1. HgCeO₃ in R32: r2SCAN0 computed largest Eg near the Fermi energy 3.851 eV, computed ε(lowest unoccupied) − ε(highest occupied) 3.851 eV
2. La₂Sb(100) surface in I4/mmm, d_slab = 9.3 Å: PBE mean nearest-neighbor separation 3.275 Å, film thickness t from the outermost nuclear positions 7.557 Å, shortest interatomic distance 3.214 Å
3. Si₂CGe(112̄0) surface in P3m1, d_slab = 3.5 Å: PBEsol average DOS within approximately ±0.2 eV of the Fermi level 0.180 states/eV per atom
4. HfBa₂O₄ in I4/mmm, neutral V_O defect (next to 2 Hf), 35-atom cell, chemical potentials of the pure elements: MACE-MPA-0 (machine-learned potential) defect formation energy 5.94 eV
5. Sn₃Si₅C₄Ge₄ in P3m1, neutral V_Sn defect (next to 3 C), 48-atom cell, chemical potentials of the pure elements: TPSS (remark: doubtful: it includes the strain energy of another functional's geometry) defect formation energy 0.81 eV
6. BeMgO2 in P3m1, (11-20) surface, 7.6 Å film: PBEsol (remark: doubtful: it includes the strain energy of another functional's geometry) γ_surf 1.02 J/m^2
7. alpha-GeSe in Pnma, two-dimensional structure, 3 monolayers: PBE0@PBE electron affinity 3.13 eV [expt.: GeSe (Pnma): electron affinity = 4.27 eV (ionisation energy less the band gap)]
8. body-centered cubic V(110) surface, d_slab = 6.4 Å: PBEsol work function Φ 4.91 eV [expt.: V (Im-3m): work function = 4.3 eV]
9. AlPtMo₆ in Pm3̄, neutral Pt_Al defect, 32-atom cell, chemical potentials of the pure elements: PET-MAD-S 1.6 (machine-learned potential) defect formation energy 1.20 eV
10. GeSi2 in P3m1, (11-20) surface, 3.9 Å film, hydrogen-capped: r2SCAN+rVV10 electron affinity 2.77 eV
11. hexagonal GeSb2Te4 in R-3m, (10-11) surface, 3.7 Å film: PBE work function Φ 4.88 eV
12. Al₂Pt(100) surface in I4/mcm, d_slab = 15.2 Å: PBE γ_surf 1.37 J/m^2
13. cubic Ag2O in Pn-3m, (111) surface, 10.9 Å film: HSE06 computed band gap 1.50 eV [expt.: bulk Ag2O (Pn-3m): band gap = 1.2 eV (300 K)]
14. TaYBr₄Cl₄ in P2: PBE+D3(BJ) mixing energy relative to YTaCl₈ and YTaBr₈ in the P2 structure 0.977 meV per atom
15. BP, two-dimensional structure: GFN1-xTB (tight binding) in-plane ⟨Y2D⟩ 124.8 N/m
16. full-Heusler SnMnNi₂(110) surface, d_slab = 4.3 Å: CHGNet 0.3.0 (machine-learned potential) γ_surf 0.75 J/m^2